1. SbScF6 in R-3: revTPSS calculated band gap Eg 4.36 eV
2. molybdenum triselenide in Pnma: hybrid DFT (HSE06) calculated band gap Eg 0.76 eV
3. Pd3Au in R-3m: hybrid DFT (HSE06) calculated band gap Eg 0.00 eV
4. caesium lead bromide in R-3c, +3% biaxial strain in (0001), no Poisson relaxation: GW (G₀W₀@r²SCAN) calculated band gap Eg 3.49 eV
5. KRb2Cu3P2 in R-3m: hybrid DFT (HSE06) calculated band gap Eg 2.09 eV
6. Y6C3Se2S in C2/m, +1.5% biaxial strain in the (001) plane, other dimensions held: DFT (r2SCAN) calculated band gap Eg 0.21 eV
7. ordered Ga0.4Al0.6N in R3m, biaxially strained by -2.4% in the (0001) plane: evGW0@r²SCAN calculated band gap Eg 4.26 eV [measured: Ga0.4Al0.6N (alloy, P63mc): band gap = 5.0 eV (film, 10 K, band-edge photoluminescence peak)]
8. disodium disulfide in R3m, at the lattice parameters of NaSe: GLLB-SC calculated band gap Eg 2.93 eV